Simulation summary

formula, space group, system, functional, mean atomic volume [Å³ per atom], observed
HfMoCN, "P3m1, #156", -3% biaxial strain parallel to (0001), PET-OMat-S (machine-learned potential), 11, -
CsCl-type NaI, -, -, r2SCAN meta-GGA, 33, NaI (Fm-3m): volume 33.90 Å³/atom (diffraction)
GaScAl2O6, R3, -0.8% biaxial strain in the (11-20) plane, DFT (PBE), 10, -
ordered CuSn0.5Ge0.5O3, "R3, #146", -, DFT (PBEsol), 10, -